Simulation summary

formula	symmetry	system	method	remark	result	experimental value
Ru$_{2}$NiPtO$_{8}$ (ruthenium nickel platinum oxide)	No. 71	-	HSE06 hybrid DFT	doubtful	mean atomic volume 10.3 Å^3/atom	-
Co-Mn compound CoMn$_{7}$	No. 225	-	HSE12	-	calculated E$_{gap}$ 0.00 eV	-
ordered Ga$_{0.25}$Al$_{0.75}$Sb	No. 6	-	GGA-PBEsol	-	density 4.542 g/cm^3; average nearest-neighbor distance 2.659 angstrom; unit-cell parameter a 7.145 angstrom; length of lattice vector b 4.344 angstrom; lattice constant c 7.510 angstrom; β angle of the conventional unit cell 90.02 degrees	-
Ag2SnPbBr6	Cm	+1% biaxial strain in the (001) plane	r2SCAN meta-GGA	-	strain energy 0.404 meV per atom; mean in-plane normal stress in the tension-positive convention 0.163 GPa	-
zinc-blende aluminum arsenide	No. 216	under uniaxial strain of -3% in the [110] direction	GFN1-xTB (tight binding)	-	mean atomic volume 21.4 Å^3/atom	unstrained AlAs (F-43m): volume = 22.67 Å³/atom (diffraction)
Hf-Nb-Rh compound HfNbRh$_{6}$	No. 123	-	HSE06 hybrid DFT	-	formation energy -0.83 eV/atom	-
Mn$_{3}$HgTe$_{4}$ (manganese mercury telluride)	No. 1	under uniaxial strain of -1.5% in the [010] direction	HSE12s	-	maximum site-projected spin moment 4.715 Bohr magnetons; strain energy 1.129 meV per atom; uniaxial stress σ (positive in tension) -0.706 GPa	-
CsMgAgS$_{2}$ (cesium magnesium silver sulfide)	No. 67	(010) plane strained biaxially by +3%	HSE06 hybrid DFT	without LO-TO splitting	ω$_{max}$(Γ) 366 cm⁻¹	-
Y2ScCu	P4mm	-	GGA-PBEsol	-	DOS near E$_{F}$ (about ±0.2 eV) 1.354 states/eV per atom; average Fermi velocity 2.380 10⁵ m/s; Hill shear modulus 26.39 GPa; Hill Young's modulus E$_{H}$ 68.40 GPa; c$_{11}$ 90.93 GPa; c$_{12}$ 38.33 GPa	-
Ti-Cu-Al compound TiCuAl$_{2}$	No. 123	-	EAM (force field)	doubtful: it relaxed to a cell whose proportions differ from the given one's by over 8%	mean atomic volume 15.8 Å^3/atom	-
Ti$_{2}$ReB$_{2}$ (titanium rhenium boride)	No. 127	-	rev-vdW-DF2	-	DOS near E$_{F}$ (about ±0.2 eV) 0.256 states/eV per atom	-
Ti$_{4}$ZnInO$_{2}$ (titanium zinc indium oxide)	No. 187	-	rev-vdW-DF2	-	calculated E$_{gap}$ 0.00 eV	-